| crystal | space group | theory | remark | volume [Å3/atom] | experiment |
|---|---|---|---|---|---|
| rutile nickel fluoride | P4₂/mnm, No. 136 | MACE-MPA-0 (machine-learned potential) | - | 11 | volume 11.11 Å³/atom (diffraction) |
| Cd2HgSTe2 | Imm2 | r2SCAN | - | 32 | - |
| InAlSb₂ | P3m1, No. 156 | PET-OMat-S (machine-learned potential) | - | 33 | - |
| IrCuAl₂ | P4/mmm, No. 123 | PBEsol | - | 13 | - |
| CuAl₇ | Cmmm, No. 65 | MACE-MPA-0 (machine-learned potential) | - | 16 | - |
| Sb2NbAsO10 | Amm2 | LDA | - | 15 | - |
| Fe₂ZnGe | P4/mmm, No. 123 | PET-OMat-S (machine-learned potential) | - | 12 | - |
| 4Hb-tantalum diselenide | - | PBE+D3(BJ) | - | 21 | volume 21.67 Å³/atom (diffraction) |
| RuCoIrNiSi₈ | Pmm2, No. 25 | r2SCAN | - | 14 | - |
| potassium lutetium tetrafluoride | R3̄m, No. 166 | PBEsol | - | 15 | - |
| AuPb₄ | Ccce, No. 68 | PBEsol | - | 28 | - |
| ZrNiSi₂ | Pmn2₁, No. 31 | SevenNet-0 (machine-learned potential) | - | 14 | - |
| chromium gallium carbide MAX phase | - | PBEsol | - | 11 | - |
| GeSi3 | Pmc21 | r2SCAN | - | 21 | - |
| RuIrSi4 | R-3m | PET-OMat-S (machine-learned potential) | doubtful: it relaxed to a cell whose proportions differ from the given one's by over 8% | 16 | - |
| InGaPAs | R3m, No. 160 | PBE | - | 25 | - |